Computed values

We ran PBEsol on a two-dimensional structure of Bi2MnS2Te2 (remark: doubtful) and found that its ionisation energy is 4.45 eV.
When stannite Cu2GeHgS4 ((001) in-plane biaxial strain of -2%) is calculated with PBEsol, the mean atomic volume is 19.2 Å^3/atom. In experiments on unstrained Cu2GeHgS4 (I-42m), the volume is 19.84 Å³/atom (diffraction).